First-principles data

At the MACE-MPA-0 (machine-learned potential) level, TaNb5N6 in P-6m2 shows a ΔH_f of -1.10 eV/atom.
According to MS-B86bl, ordered In0.5GaAl0.5O3 in R-3 (remark: doubtful: the cell isn't fully relaxed) has an electron band mass of 0.26 mₑ.
At the DFT-HSE06 level, HfZr2Ru3 in P4/mmm shows an average volume per atom of 17.1 Å³ per atom.
At the DFT-HSE06 level, ordered Cd0.2Zn0.8Se0.8Te0.2 in Imm2 (under 1 GPa) (remark: without LO-TO splitting) shows a top zone-centre optical mode of 233 cm^-1.
According to HSE12, CuAg2O in C2/m has a mixing energy relative to Ag3O and Cu3O in the P-31m structure of 10.24 meV atom⁻¹.
According to DFT-r2SCAN, NiSn2 in Fm-3m has a mass per unit volume of 8.175 g/cm^3, a mean NN distance of 2.693 angstrom, a unit-cell parameter a of 6.220 angstrom and a Ni-site bond length averaged over the 8 nearest neighbours of 2.693 angstrom.
At the MACE-MPA-0 (machine-learned potential) level, HfAuZn2 in Fm-3m shows a ΔH_f of -0.22 eV/atom.
According to DFT-HSE06, WMoIrAl in Pmmm (remark: doubtful: it includes the strain energy of another functional's geometry) has a ΔH_f of -0.33 eV/atom.
At the DFT-r2SCAN level, CaPt2GaSi in I4mm shows a mass per unit volume of 9.783 g/cm^3, a mean NN distance of 2.581 angstrom, a unit-cell parameter a of 4.175 angstrom, a lattice parameter c of 10.29 angstrom and a Pt-site bond length averaged over the 4 nearest neighbours of 2.478 angstrom.
According to DFT-PBEsol, ZnCuSi in F-43m (same cell size and shape as AuCuSi) has an electronic DOS in a window of about ±0.2 eV centered on the Fermi energy of 0.312 states/eV per atom, an average electron speed at the Fermi level of 10.38 10⁵ m/s, a direction-averaged Drude plasma frequency of 7.724 eV and a directionally averaged resistivity–mean free path product of 8.941 10⁻¹⁶ Ω m².
At the DFT-r2SCAN level, ordered GaP0.4As0.6 in C2 shows a mass per unit volume of 4.862 g/cm^3, a mean NN distance of 2.391 angstrom, a unit-cell parameter a of 12.47 angstrom, a lattice parameter b of 5.579 angstrom, a lattice parameter c of 8.818 angstrom and a lattice parameter β (conventional cell) of 135.0 deg.
At the DFT-PBEsol level, Ba2ZnAl in P4/mmm shows an incompressibility of 25 GPa.
At the DFT-r2SCAN level, Cs2BaMnBr6 in P-3m1 (remark: doubtful) shows a directional harmonic mean hole mass ⟨1/m_h*⟩⁻¹ of 2.475 mₑ.
In experiments on SrO (Fm-3m), the bulk modulus is 91.2 GPa (adiabatic). At the DFT-PBEsol level, rock-salt SrO shows an incompressibility of 94 GPa.
According to MACE-MPA-0 (machine-learned potential), Fe2Co in I4/mmm (under 4 GPa) (remark: without LO-TO splitting) has a top zone-centre optical mode of 283 cm^-1.
According to PET-OMat-S (machine-learned potential), Hf2TiRh3 in P4/mmm has an average volume per atom of 16.6 Å³ per atom.
At the DFT-HSE06 level, NaAlPb2O6 in R3 (remark: without LO-TO splitting) shows a top zone-centre optical mode of 662 cm^-1.
According to DFT-r2SCAN, TiMo2Ru in Immm (on the lattice of TiV2Ru) has an electron-phonon coupling parameter of 0.438 and an electron mean free path at room temperature of 10.17 nm.
According to DFT-PBEsol, Ca2IrNiO6 in I4/m (remark: without LO-TO splitting) has a top zone-centre optical mode of 671 cm^-1.
According to r²SCAN-L, CaAuRuSi2 in I-4m2 has an average volume per atom of 17.5 Å³ per atom.
At the DFT-PBEsol level, ordered Cd0.75Mg0.25S0.75Te0.25 in R3m shows a θ_D from elastic constants of 209.7 K.
According to DFT-PBEsol, VCrNi8 in P4/m (+2.4% biaxial strain in (001), no Poisson relaxation) has a minimum optical phonon frequency ω_min at the Γ point (imaginary modes negative) of 145.3 cm^-1.
At the r²SCAN+D3(BJ) level, LuBrI2 in P21/m (biaxial ε_∥ = +0.75%, (010) plane) shows an energy relative to the unstrained structure of 0.259 meV atom⁻¹ and an average in-plane stress (σ_xx + σ_yy)/2 (tensile > 0) of 0.145 GPa.
At the PBEsol+D3(BJ) level, alpha-Bi2SeO5 in Aem2 (+1.6% strain along the [001] axis, no transverse cell relaxation) shows a theoretical lowest direct bandgap of 3.022 eV.
At the WC level, ordered Sn0.5Ge0.5Se0.5Te0.5 in R3m shows a theoretical E_gap of 0.39 eV.
Experimentally, Ga2Se2Te (I41md) has a volume of 28.26 Å³/atom (diffraction). At the rVV10 level, Ga2Se2Te in R-3m shows an average volume per atom of 24.8 Å³ per atom.
According to r²SCAN+SOC, GeSiC in P3m1 (-1% [0001] uniaxial strain) has an electronic DOS in a window of about ±0.2 eV centered on the Fermi energy of 0.170 states/eV per atom, an energy relative to the unstrained structure of 1.371 meV atom⁻¹ and a tension-positive uniaxial stress of -2.747 GPa.
According to PET-OMat-S (machine-learned potential), Rh3PdGa2 in P-3m1 has a C44 of 58.87 GPa, a Hill-averaged Poisson ratio of 0.366, a polycrystalline P-wave velocity of 4.905 km/s, a S-wave velocity of the polycrystalline material of 2.256 km/s and a θ_D from elastic constants of 311.4 K.
According to HSEsol, RbIBr2 in R-3m (remark: without LO-TO splitting) has a top zone-centre optical mode of 173 cm^-1.
At the DFT-PBEsol level, TiAl3 in Pm-3m (under 12 GPa) shows an average volume per atom of 14.1 Å³ per atom.
At the DFT-PBEsol level, Mg2CdZnO4 in P-4m2 (at 4 GPa) shows an average volume per atom of 12.5 Å³ per atom.
When RbYS2 (R-3m) is measured, the optical gap is 4.04 eV (at room temperature, from photoluminescence excitation spectra, on an Eu-doped single crystal). According to DD-RSH-CAM, RbYS2 in R3m has a theoretical E_gap of 4.12 eV.